orthorhombic Al2GeN4Zn [#31] by r²SCAN, of the electrons alone, at long wavelengths -> double refraction 0.030, refractive index 2.189
delta-Ce11O20 (01-3) by r2SCAN -> electron work function 3.67 eV
Cu3ZnV4O14 [P1], temperature: 100 by r²SCAN+U (remark: without scattering by spins) -> average κL at 100 K without isotope scattering (r2SCAN+U, phonon BTE) 3.72 W/(m·K)
tetragonal GeSc4Te4 [#87] by r2SCAN -> density 5.15 g/cm^3, cohesive energy (E_coh) 4.43 eV per atom, electronic DOS g(EF) 0.349 per eV per atom
tetragonal GaO7Ra3Sb [#107] by r2SCAN -> mean atomic volume 16.0 Å^3/atom
rhombohedral B2GeO6Sr [#148] by HSE06 -> mean atomic volume 10.8 Å^3/atom
triclinic As2CsTe4 [#1] by r²SCAN+rVV10 -> K0 14 GPa
cubic In4Li3Y [#229] by r²SCAN+rVV10 -> ΔHf -0.40 eV per atom
211 MAX phase vanadium aluminum carbide by r2SCAN -> r2SCAN resistivity of a square wire of width 8 nm at 300 K, including any spin-orbit correction 22.0 micro-ohm cm, electron transport relaxation time τtr at 300 K (Drude model, r2SCAN, incl. any SOC correction) 15.6 fs, r2SCAN Ziman electron-phonon resistivity at 77 K, SOC-corrected where applicable 1.08 micro-ohm cm, r2SCAN plasma energy including any spin-orbit correction 4.11 eV, relative temperature coefficient of the electron-phonon resistivity, d(ln ρ)/dT, at 300 K 0.458 % per K, r2SCAN electrical resistivity anisotropy ratio (max/min, including any SOC correction) 4.44
orthorhombic Sr2CeO4 (distrontium cerate) [#55] by HSE06, with r²SCAN's spin-orbit correction -> calculated photodiode Eg 4.08 eV
rhombohedral C4Nb3Ti [#166] by r2SCAN -> ΔHf -0.74 eV per atom
tetragonal MnO6SbSr2 [#87], temperature: 300 by HSE06 (remark: without scattering by spins) -> lattice thermal conductivity along the most conductive direction at 300 K from the Boltzmann transport equation with HSE06 3.98 W/(m·K), κL,avg (300 K, isotopically pure, BTE, HSE06) 3.73 W/(m·K), κL along a at 300 K (HSE06, BTE) 3.98 W/(m·K), lattice thermal conductivity along the b axis at 300 K from the Boltzmann transport equation with HSE06 3.98 W/(m·K), lattice thermal conductivity along the c axis at 300 K (BTE, HSE06) 3.21 W/(m·K)
orthorhombic Ga4Mg2O18Si5 [#66] by r2SCAN -> ΔHf -2.70 eV per atom
trigonal In2TeO6 (indium tellurate) [#150] by Boltzmann equation in r²SCAN -> fraction of the phonon thermal conductivity carried by interband tunneling at 300 K (r2SCAN BTE) 4.70 %, κL,max/κL,min at 300 K (r2SCAN, BTE) 1.05, worst-direction phonon thermal conductivity kph at 300 K (Boltzmann transport, r2SCAN) 8.16 W/(m·K), average phonon linewidth-to-frequency ratio at 300 K from the Boltzmann transport equation with r2SCAN 1.16 %, avg. lattice thermal conductivity (LTC) at 300 K with the r2SCAN meta-GGA 8.3 W/(m·K)
FeSi-type GaPd by r2SCAN -> ΔHf -0.66 eV per atom [measured: formation enthalpy -143 kJ/mol (give or take 0.024, by high-temperature direct synthesis calorimetry)]
hexagonal BiSc2Se [#187] by r2SCAN -> net spin moment 0.00 μ_B/atom